When GaAl2 (Cmcm, #63) is calculated with DFT (r2SCAN), the formation energy is 0.06 eV/atom.

When Ba4Ti3O10 (Cmce, #64) (pressure: 9 GPa) is calculated with B3LYP, the calculated smallest direct gap is 3.687 eV.

We ran PET-MAD-S 1.6 (machine-learned potential) on CdSnHg2S4 (Pmmm, #47) and found that its bulk modulus is 68 GPa.

We ran PET-MAD-S 1.6 (machine-learned potential) on Ta5MoC6 (P-3m1, #164) and found that its lowest optical phonon at the zone centre (negative if imaginary) is 66.59 cm⁻¹.

We ran DFT (r2SCAN) on Sr3CoMnO6 (R-3c, #167) and found that its largest spin moment on one atom is 3.930 μB.

We ran SevenNet-l3i5+D3(BJ) (machine-learned potential) on Ga5Al3P4As4 (Cm) and found that its bulk modulus is 76 GPa.

In the lab, BaZr0.5Sn0.5O3 (alloy, Pm-3m) at ambient pressure shows a band gap of 4.2 eV (UV-vis diffuse reflectance at room temperature). When Ba2ZrSnO6 (Fm-3m, #225) (pressure: 6 GPa) is calculated with HSE06@PBE, the calculated band gap is 6.55 eV.

When Na3CuO2 (Ibam, #72) (ε_biax = -1.6% in the (001) plane) is calculated with PET-OMat-S (machine-learned potential), the energy relative to the unstrained cell is 2.664 meV/atom and the mean in-plane stress, positive in tension is -1.966 GPa.

We ran optB88-vdW on NbW2Ge3Si3 (I4mm, #107) and found that its calculated band gap is 0.00 eV.

When CaNi2As2O8 (R-3, #148) is calculated with DFT (r2SCAN), the net magnetic moment is 0.00 μB/atom.

When MoPdGe (P4/nmm, #129) is calculated with DFT (r2SCAN), the volume is 15.9 Å³/atom.

In experiments on unstrained GeO2 (rutile, P42/mnm), the band gap is 4.68 eV. We ran HSEsol on tetragonal germanium(IV) oxide (sheared by +4.5% between the [110] and [001] axes) and found that its calculated smallest direct gap is 3.029 eV.

When CdTi2SnO6 (R3, #146) is calculated with HSEsol, the calculated band gap is 2.31 eV.

We ran PET-OMat-S (machine-learned potential) on LiNbO3-type TiFeO3 and found that its energy relative to the Cmcm structure is -101.6 meV/atom.

When Ga4Al3As7 (R3m, #160) is calculated with DFT (PBEsol), the volume is 22.8 Å³/atom.

We ran HSEsol on Ge2BiAsTe5 (P3m1, #156) (with the lattice vectors of Ge2SbAsTe5) (remark: doubtful: the step to a band edge, which was taken from another method's bands, may not hold here) and found that its calculated smallest direct gap is 0.556 eV.

When Sb4N5 (I4/m, #87) is calculated with DFT (PBEsol), the density is 6.903 g/cm³, the lattice constant a is 7.627 Å, the lattice constant c is 4.608 Å and the mean distance from the Sb site to its 6 nearest neighbours is 2.348 Å.

When TiTaNbC3 (I4mm, #107) (-0.5% uniaxial strain parallel to [110]) is calculated with MACE-MPA-0 (machine-learned potential), the volume is 10.9 Å³/atom.

When BaNCOCl (P21/m) is calculated with DFT (PBEsol) (remark: doubtful), the hole mass (harmonic mean over directions) is 5.151 m_e.

When Pb2ZrTiO6 (lead zirconate titanate 50/50) (Amm2, #38) (ε_biax = -2.25% in the (001) plane) is calculated with PBE+U (remark: doubtful), the hole mass (harmonic mean over directions) is 0.638 m_e.

When CsSrCl3 (cesium strontium chloride) (Cmcm, #63) ((100) plane strained biaxially by +1.5%, remaining dimensions unchanged) is calculated with HSE06@PBE, the calculated smallest direct gap is 6.688 eV.

Experiment gives Al0.5In0.5P (alloy, F-43m) a smallest direct gap of 2.69 eV (film, 5 K). When InAlP2 (P-4m2) (-1.5% biaxial strain in the (001) plane) is calculated with DFT (PBEsol), the calculated smallest direct gap is 1.690 eV.

When HfSi5C5Sn (P3m1, #156) (pressure: 5 GPa) is calculated with DFT (PBE) (remark: doubtful), the density of states within about 0.4 eV of the Fermi level is 0.193 states/eV per atom.

When BaNi2PbSi (I4mm, #107) is calculated with DFT (PBEsol), the density of states within about 0.2 eV of the Fermi level is 0.664 states/eV per atom.